{"compound": "Pt2GeSi", "space_group": "Pmn2_1", "system": "Al(Ge), 1 in 8", "method": "PBEsol", "density of states N(E) averaged over approximately EF ± 0.4 eV [states/eV per atom]": 0.250}
{"compound": "α-quartz GeO2", "system": "neutral Va(Ge), 27-atom cell, Ge-rich", "method": "PBEsol", "energy of formation [eV]": 12.02}
{"compound": "NaSn2As2", "space_group": "R-3m", "system": "Si(As), 1 in 14", "method": "PBE", "unit-cell parameter a [Å]": 4.074, "cell length c [Å]": 27.86, "average nearest-neighbor distance at the 3-coordinate dopant site [Å]": 2.659, "ΔV_atom/V_atom [%]": -0.017}
{"compound": "La5LuO9", "space_group": "Cm", "system": "N(O) (site 2 of 9), 11.1% N", "method": "PBEsol", "cell spin magnetic moment [μB]": 1}
{"compound": "K2BrI", "space_group": "P4/mmm", "system": "(110) surface, 5.9 Å film", "method": "PBE+rVV10L", "ionization potential [eV]": 5.29}
{"compound": "zinc-blende CdS", "space_group": "F-43m", "observed": "volume = 24.81 Å³/atom (diffraction)", "method": "PET-MAD-S 1.6 (machine-learned potential)", "V/N [Å^3/atom]": 25.4}
{"compound": "CdSiN2", "space_group": "R3m", "method": "PBEsol", "formation energy [eV per atom]": -0.22}
{"compound": "fergusonite YNbO4", "space_group": "C2/c", "system": "(010) surface, 10.9 Å film", "observed": "bulk YNbO4 (C2/c): band gap = 4.1 eV (powder, absorption edge and luminescence excitation)", "method": "HSE06@PBE", "calculated minimum vertical band gap [eV]": 5.586}
{"compound": "LaY3Al8", "space_group": "P-4m2", "system": "neutral La(Y) (next to 12 Al and 4 Y), 24-atom cell, from the pure elements", "method": "PBE", "energy of formation [eV]": 0.23}
{"compound": "B2 PtAl(1 1 0) surface", "system": "4.3 Å film", "observed": "bulk PtAl (P213): band gap = 0 eV (a metal, no gap)", "method": "PBEsol", "calculated electronic band gap [eV]": 0.00}
{"compound": "LaSi2NbO8", "space_group": "I-4m2", "system": "In(Si) (site 2 of 2), 1 in 8", "method": "r2SCAN", "unit-cell parameter a [Å]": 6.881, "cell length c [Å]": 6.166, "average nearest-neighbor distance at the 4-coordinate dopant site [Å]": 2.026, "ΔV_atom/V_atom [%]": 2.589}
{"compound": "SiO2(1 1 0) surface", "space_group": "C222_1", "system": "4.3 Å film", "observed": "SiO2 (amorphous): electron affinity = 0.9 eV (298 K)", "method": "PBE", "electron affinity χ [eV]": 2.72}